formula; space group; case; experiment; theory; result
AlY3O; #221; -; -; r²SCAN; volume 21 Å³/atom
Ni4AgZr; #216; -; -; HSE06; lowest Γ-point phonon frequency excluding acoustic modes (imaginary reported as negative) 136.6 1/cm
Cu2RuTa; #139; -; -; PBEsol; "bulk resistivity × MFP, directional mean 12.81 10⁻¹⁶ Ω m²; in-plane ρλ product 10.32 10⁻¹⁶ Ω m²; ρ × λ parallel to the c axis 24.79 10⁻¹⁶ Ω m²; νH 0.348; longitudinal sound velocity vl (polycrystalline) 5.094 km s⁻¹; transverse sound velocity vt of the polycrystalline aggregate 2.460 km s⁻¹"
L10 FePt; P4/mmm; -; ordered moment = 2.8 μB (for Fe, by neutron diffraction, on a bulk sample); PBEsol; "D(E) averaged from about 0.2 eV below to about 0.2 eV above EF 0.638 states/eV per atom; mean Fermi speed 5.186 10⁵ m/s; spin polarization ratio near the Fermi energy -34.65 %; largest on-site spin moment 2.890 μ_B"
AlNaFr2F6; #225; -; -; LDA+SOC; νH 0.358
RhAlF6; #148; -; -; PBEsol; "single-crystal elastic constant C33 129.1 GPa; single-crystal elastic constant C44 77.11 GPa; νH 0.137; longitudinal sound velocity vl (polycrystalline) 4.984 km s⁻¹; transverse sound velocity vt of the polycrystalline aggregate 3.234 km s⁻¹; elastic Debye temperature θD 471.4 K"
In3BN2P2; #115; ε_biax = +0.75% in the (001) plane; -; LDA; computed E_gap 0.0 eV
IrRuSrSe6; #149; -; -; HSE06; "D(E) averaged from about 0.2 eV below to about 0.2 eV above EF 0.219 states/eV per atom; shear modulus (VRH average) 42.03 GPa; VRH Young's modulus 108.4 GPa; single-crystal elastic constant C11 149.4 GPa; single-crystal elastic constant C12 77.31 GPa; single-crystal elastic constant C13 52.06 GPa"
Al2PAsO8; #65; -; -; TASK; directionally averaged hole effective mass (harmonic mean) 1.334 m_0
hexagonal FeGe; P6/mmm; -; -; HSE06; E_form 0.0 eV atom⁻¹
ordered In0.75Ga0.25Te; #160; -; -; HSE06+D3(BJ); "single-crystal elastic constant C13 14.68 GPa; single-crystal elastic constant C33 42.08 GPa; single-crystal elastic constant C44 14.45 GPa; νH 0.249"
Be4Se3O; #215; -; -; PBEsol; "longitudinal sound velocity vl (polycrystalline) 6.564 km s⁻¹; transverse sound velocity vt of the polycrystalline aggregate 3.910 km s⁻¹; elastic Debye temperature θD 535.5 K"
ZnRh2In; Fm-3m; -; -; r²SCAN; E_form -0.5 eV atom⁻¹
KTlCu2Cl4; I222; -; -; LDA; E_form -1.1 eV atom⁻¹
AgSn2; Fm-3m; -1.6% biaxial strain in the (111) plane; -; PBEsol; volume 25 Å³/atom
MgCdSe2; P-4m2; -; -; vdW-DF-C09; E_form -0.9 eV atom⁻¹